Simulation summary

formula; symmetry; case; measured; functional; ΔH_f [eV atom⁻¹]
MnRhO2(SeO3); P21/c; -; -; HSE06+D3; -1.15
TaCoB; P-62m; no spin; -; r2SCAN meta-GGA; -0.56
tetragonal BeP₂; I4̄2d, No. 122; -; -; r2SCAN+rVV10; -0.26
Ba2Al2Se5; P21/c; -; -; r2SCAN meta-GGA; -1.69
GaPa4Se3; Pm-3m; -; -; r2SCAN meta-GGA; -1.05
trigonal WCu₃Se₅; P3̄, No. 147; -; -; r2SCAN+rVV10; -0.32
BiCoMn2O6; P-3m1; -; -; r2SCAN+U+rVV10; -1.45
tetragonal Sn₂Co₂BaN; I4/mmm, No. 139; -; -; r2SCAN meta-GGA; -0.35
Li2MgAs2; P4/mbm; -; -; r2SCAN+rVV10; -0.58
orthorhombic TiPtBiO₆; P2₁2₁2₁, No. 19; -; -; r2SCAN+rVV10; -1.73
monoclinic Hf₃MgNaN₅; Cm, No. 8; -; -; r2SCAN meta-GGA; -1.64
Zr2Mn5Sn3; I4/mmm; -; -; r2SCAN meta-GGA; -0.27
hexagonal PdNb₉As₇; P6̄, No. 174; -; -; r2SCAN meta-GGA; -0.69
Y2TiN2; P4/nmm; -; -; r2SCAN meta-GGA; -1.55
monoclinic Ta₂MgN₄; P2/c, No. 13; -; -; r2SCAN meta-GGA; -1.17
orthorhombic Pt₅CrNb; Amm2, No. 38; -; -; r2SCAN meta-GGA; -0.56
Sr2InF7; P21/c; -; -; r2SCAN meta-GGA; -3.70
trigonal SnTl₂ZnSr₂; P3m1, No. 156; -; -; r2SCAN meta-GGA; -0.46
Sc3ZrN; P63/mmc; -; -; r2SCAN meta-GGA; -0.81
trigonal In₂Cu₃Sb₄; P3, No. 143; -; -; r2SCAN+rVV10; -0.04
orthorhombic MnTe₂; Pnnm, No. 58; -; MnTe2 (Pa-3): formation enthalpy -124.7 kJ/mol (powder, 298 K, EMF with liquid electrolyte); r2SCAN meta-GGA; -0.38
ZrCO4; C2; -; -; r2SCAN+rVV10; -2.55
TiWN3; C2/m; -; -; r2SCAN meta-GGA; -1.03
orthorhombic AuPtLaCaAs₂; Pmma, No. 51; -; -; r2SCAN meta-GGA; -1.21
Cr2RuS5; C2/c; -; -; r2SCAN+rVV10; -0.81
monoclinic AlBe₂Ge₂N₅; P2₁, No. 4; -; -; r2SCAN meta-GGA; -0.93
orthorhombic Ag₃ZrSi; Cmcm, No. 63; no spin; -; r2SCAN meta-GGA; -0.18
triclinic YSr₂PSe₆; P1̄, No. 2; -; -; r2SCAN meta-GGA; -1.41
orthorhombic TaY₂O₅; Pnma, No. 62; -; -; r2SCAN meta-GGA; -3.48
VO; P42/mmc; -; VO (face-centred cubic, Fm-3m): formation enthalpy -431.8 kJ/mol (298 K); r2SCAN+U; -1.77
rhombohedral ordered Hg₀.₂Cd₀.₈Te; R3m, No. 160; -; -; HSE06+D3; -0.41
triclinic WBa₂PN₅; P1̄, No. 2; -; -; r2SCAN meta-GGA; -0.96